compound & space group & system & measured & functional & remark & result \\
\hline
Ge & #63 & - & - & Tersoff (force field) & - & lowest optical phonon at the zone centre (negative if imaginary) 28.32 cm⁻¹ \\
CaSnO3 & Pm-3m & on the lattice of SrSnO3 & - & DFT-PBE & - & lowest optical phonon at the zone centre (negative if imaginary) -145.5 cm⁻¹ \\
CdS & #186 & under 0.5 GPa & CdS (sphalerite, F-43m) at ambient pressure: band gap = 2.4 eV & DFT (LDA) & - & calculated smallest direct gap 1.202 eV \\
Au3Cu3Sn2 & Pmm2 & - & - & DFT-PBE & - & density of states within about 0.2 eV of the Fermi level 0.262 states/eV per atom \\
Cu$_6$SeS$_5$ & #156 & under 3 GPa & - & PBE+D3(BJ) & - & density of states within about 0.4 eV of the Fermi level 0.320 states/eV per atom \\
MgZnO$_2$ & #115 & under 12 GPa & - & DFT-PBEsol & - & change in volume -7.473 % \\
BiPb$_2$TaO$_6$ & #225 & - & - & DFT-PBE & - & mean electron mass 0.33 electron masses \\
InSb & #59 & - & - & DFT-PBE & - & longest distance from Sb to its first shell of neighbours 3.267 Å \\
AlB$_5$N$_5$P & #156 & - & - & DFT (LDA) & - & density of states within about 0.4 eV of the Fermi level 0.145 states/eV per atom \\
4H-ZnS & - & +3% biaxial strain parallel to (0001) & - & Stillinger-Weber (force field) & - & energy relative to the unstrained cell 10.58 meV/atom; mean in-plane stress, positive in tension 3.067 GPa \\
Mo$_4$S$_4$SeTe$_3$ & #6 & -0.5% biaxial strain parallel to (001) & - & PET-OMat-S+D3(BJ) (machine-learned potential) & - & volume 20.5 Å³ per atom \\
anatase (TiO$_2$) & - & under 4.5 GPa & TiO2 (I41/amd) at ambient pressure: volume = 11.35 Å³/atom (298 K, diffraction) & GFN1-xTB (tight binding) & - & volume 9.8 Å³ per atom \\
Zr$_2$FeSe$_2$S$_2$ & #8 & - & - & DFT-PBE & - & shortest distance from Fe to its first shell of neighbours 2.224 Å; longest distance from Fe to its first shell of neighbours 2.468 Å \\
MgCdTe$_2$ & #156 & - & - & PET-OMat-S (machine-learned potential) & - & volume 35.4 Å³ per atom \\
Ga$_{2}$Co$_{2}$Ho & Fddd, #70 & - & - & DFT-PBE & - & energy of formation -0.37 eV per atom \\
Sn9Si3O16 & C222 & -3% biaxial strain in the (001) plane & - & DFT-PBEsol & - & calculated smallest direct gap 0.623 eV \\
YScIn$_2$N$_4$ & #8 & - & - & PBEsol0 & - & calculated band gap 2.76 eV \\
Bi$_2$FeAlO$_6$ & #146 & - & - & LDA+U & not the ground state & largest spin moment on one atom 4.142 μB \\
In$_6$As$_5$N & #157 & - & - & PET-OMat-S+D3(BJ) (machine-learned potential) & - & shear modulus (Hill average) 25.43 GPa; Young's modulus (Hill average) 66.81 GPa; elastic constant C11 95.66 GPa; elastic constant C12 46.59 GPa; elastic constant C13 34.29 GPa; elastic constant C33 117.2 GPa \\
rock-salt ZnO & Fm-3m & - & ZnO (P63mc): band gap = 3.4 eV & GW (G0W0@PBE) & - & calculated smallest direct gap 2.933 eV \\
Ta$_2$NbN$_3$ & #8 & -1% biaxial strain parallel to (001) & - & DFT-PBEsol & - & density of states within about 0.2 eV of the Fermi level 0.056 states/eV per atom; energy relative to the unstrained cell 5.290 meV/atom; mean in-plane stress, positive in tension -7.868 GPa \\
inverse spinel Mg2SnO4 & Imma & +4.5% shear strain between [010] and [001] & - & PBE+D3 & - & mean electron mass 0.29 electron masses \\
rock-salt MgS & Fm-3m & - & - & HSEsol & - & calculated smallest direct gap 4.858 eV \\
RbBr2F & P4/mmm & - & - & PET-MAD-S 1.6 (machine-learned potential) & without LO-TO splitting & top optical phonon 288 cm⁻¹ \\